DFT results

With DD-RSH-CAM, we obtain for C1 Se2 in R3̄c a computed direct band gap of 4.056 eV.
As measured, AgAl (R-3m) has a volume of 17.18 Å³/atom (diffraction). Calculations on AgAl in Pm-3m with TPSS yield a cell volume per atom of 16.5 A^3/atom.
With LDA (VWN), we obtain for Co1 Cu1 Ti2 in I4/mmm a magnetization M of 0.00 μ_B/atom.
Experimentally, unstrained RbF (Fm-3m) has a volume of 22.43 Å³/atom (diffraction). With vdW-DF-C09, we obtain for rock-salt RbF in Fm-3m (+1% uniaxial strain along [001]) a cell volume per atom of 22.0 A^3/atom.